Calculations on a sheet of WSSe (-2% in-plane biaxial strain) with HSE03 yield a calculated band gap of 2.14 eV.
With PBE0, we obtain for BaMgHfZrO6 (Pmmm) a calculated band gap of 4.08 eV.
Calculations on Co3PdB2 (Fmm2) (uniaxial strain ∥ [001]: +3%) with RPBE yield a calculated band gap of 0.00 eV.
Calculations on strontium hafnate (SrHfO3) (R3m) (at 20 GPa) with B3LYP yield a calculated band gap of 5.86 eV. Measurements on SrHfO3 (cubic perovskite, Pm-3m) at ambient pressure find a band gap of 6.1 eV.
Calculations on In4ISe2S (Cm) with rev-vdW-DF2 yield a calculated band gap of 0.00 eV.
With HSE06+D3(BJ), we obtain for rutile GeO2 (P42/mnm) (+1.5% uniaxial strain along [110]) a calculated band gap of 2.99 eV. Experiment gives unstrained GeO2 (rutile, P42/mnm) a band gap of 4.68 eV.
Calculations on trigonal Te (P3121) with PBEsol+D3(BJ)+SOC yield a calculated band gap of 0.00 eV. When Te (P3121) is measured, the band gap is 0.33 eV (298 K).
With GW (G0W0@LDA), we obtain for cesium fluoride (CsF) (P63/mmc) a calculated band gap of 7.69 eV. Experimentally, CsF (Fm-3m) has a band gap of 10.0 eV.
Calculations on Cd3Se3O10 (P21) (-4.5% biaxial strain parallel to (010), zero out-of-plane strain) with PBE0@PBE yield a calculated band gap of 5.77 eV. Experiment gives unstrained Cd3Se3O10 (P21) a band gap of 4.39 eV (298 K, UV-vis diffuse reflectance).
With PBE, we obtain for GaAl4As4Sb (R3m) a calculated band gap of 0.17 eV.
With r2SCAN, we obtain for Mg3Hf2O7 (Cmc21) (+4.5% biaxial strain in the (001) plane, other dimensions held) a calculated band gap of 4.34 eV.
With HSE06, we obtain for ScGaAl2N4 (Pm) (+5.4% shear strain between [001] and [010]) a calculated band gap of 4.34 eV.
With r2SCAN, we obtain for Li2H (P-3m1) a calculated band gap of 0.00 eV.
Calculations on TaSiCSn (Pmn21) with r2SCAN yield a calculated band gap of 0.00 eV.
Calculations on PbVO3 (P4mm) (spin-polarized, FM) with SCAN yield a calculated band gap of 0.33 eV.
Calculations on BaSr2Zr3O9 (P4/mmm) with AM05 yield a calculated band gap of 3.13 eV.
Calculations on NbMo3S8 (Pmm2) (+2.4% biaxial strain in the (010) plane) with GFN1-xTB (tight binding) (remark: doubtful: it relaxed to a cell whose proportions differ from the given one's by over 8%) yield a calculated band gap of 0.00 eV.
With LDA, we obtain for CoPt4Al7 (P2/m) (at 4 GPa) a calculated band gap of 0.00 eV.
With PBEsol, we obtain for AuGa3 (Fm-3m) a calculated band gap of 0.00 eV.
Calculations on Ge2SnZrO6 (Fm-3m) with r²SCAN+rVV10 yield a calculated band gap of 1.87 eV.
With PBEsol, we obtain for Tl3I2Br (P-6m2) a calculated band gap of 1.89 eV.
Calculations on a sheet of CaSn3O4 (+2% in-plane biaxial strain) with PBEsol+D3(BJ) yield a calculated band gap of 2.37 eV.
Calculations on zinc-blende gallium phosphide (F-43m) with PBEsol+D3(BJ) yield a calculated band gap of 1.41 eV. When it is measured, the band gap is 2.26 eV (300 K).
With HSE06@PBE, we obtain for HfZrGeSiO8 (I-4) a calculated band gap of 6.12 eV.